Relaxed structures from a DFT study of Ag on Hf's site in HfO2 (Pca21)

They can include metastable forms and reference structures, such as a clean host or a free molecule. Learned potentials proposed many of the starting structures, and made any amorphous part.

A periodic cell (AgHf31O64, charge +1), relaxed in DD-RSH-CAM:
96
Lattice="10.4923 0 0 5.2462 -10.0601 0 5.2462 0 -10.1175" pbc="T T T"
Hf 13.284 -6.181 -10.098
Hf 18.504 -6.227 -10.073
Hf 10.658 -3.886 -10.108
Hf 8.107 -1.244 -10.1
Ag 10.729 -8.736 -9.952
O 6.638 -0.049 -8.988
O 14.566 -9.913 -8.857
O 19.783 -9.793 -8.932
O 11.857 -5.262 -8.815
O 17.121 -5.209 -8.832
O 9.234 -4.79 -8.835
O 14.495 -4.847 -8.846
O 11.923 -0.168 -8.842
O 13.824 -7.238 -8.351
O 16.465 -7.853 -8.339
O 8.627 -7.176 -8.274
O 11.204 -2.865 -8.331
O 5.961 -2.801 -8.348
O 8.567 -2.132 -8.269
O 13.826 -2.136 -8.316
Hf 13.057 -8.939 -7.584
Hf 18.191 -8.853 -7.591
O 11.219 -7.924 -7.636
Hf 15.56 -6.196 -7.571
Hf 7.655 -3.829 -7.578
Hf 12.935 -3.829 -7.567
Hf 10.371 -1.186 -7.559
Hf 5.059 -1.135 -7.626
Hf 10.245 -6.071 -7.475
O 9.096 -9.853 -6.361
O 6.511 -0.227 -6.386
O 14.362 -9.882 -6.337
O 6.421 -5.194 -6.312
O 11.69 -5.159 -6.278
O 9.045 -4.813 -6.303
O 14.302 -4.843 -6.314
O 11.722 -0.163 -6.295
O 7.149 -7.865 -5.793
O 12.43 -7.886 -5.799
O 15.008 -7.217 -5.803
O 7.137 -2.866 -5.783
O 12.391 -2.817 -5.797
O 4.526 -2.151 -5.814
O 9.788 -2.167 -5.783
O 9.751 -7.127 -5.668
Hf 10.66 -8.865 -5.119
Hf 8.019 -1.18 -5.09
Hf 13.294 -1.159 -5.052
Hf 15.91 -8.87 -5.042
Hf 8.001 -6.189 -5.023
Hf 13.291 -6.171 -5.022
Hf 5.395 -3.826 -5.039
Hf 10.654 -3.818 -4.993
O 14.505 -9.885 -3.854
O 9.275 -9.849 -3.822
O 6.632 -5.206 -3.768
O 11.917 -5.202 -3.77
O 9.276 -4.854 -3.777
O 14.529 -4.862 -3.779
O 6.637 -0.183 -3.831
O 11.908 -0.196 -3.731
O 5.966 -7.892 -3.26
O 11.184 -7.876 -3.304
O 13.839 -7.228 -3.269
O 5.951 -2.847 -3.255
O 3.336 -2.189 -3.276
O 8.567 -2.228 -3.327
O 8.537 -7.177 -3.217
O 11.206 -2.867 -3.22
Hf 5.065 -1.16 -2.552
Hf 10.194 -1.202 -2.555
Hf 7.72 -8.854 -2.526
Hf 12.918 -8.897 -2.542
Hf 5.074 -6.236 -2.51
Hf 10.322 -6.211 -2.53
Hf 7.684 -3.869 -2.515
Hf 12.95 -3.861 -2.496
O 14.173 -10.041 -1.405
O 1.325 -0.38 -1.378
O 9.053 -9.9 -1.268
O 11.679 -5.231 -1.25
O 9.068 -4.856 -1.252
O 6.384 -0.174 -1.266
O 6.456 -5.237 -1.245
O 3.827 -4.928 -1.248
O 9.705 -7.245 -0.764
O 4.526 -2.219 -0.752
O 7.084 -7.922 -0.675
O 12.378 -7.879 -0.745
O 4.524 -7.237 -0.675
O 1.945 -2.918 -0.68
O 7.139 -2.866 -0.734
O 9.767 -2.203 -0.745
Hf 10.652 -8.879 -0.002
Hf 10.651 -3.857 -0.002
Hf 8.013 -1.171 -0.022
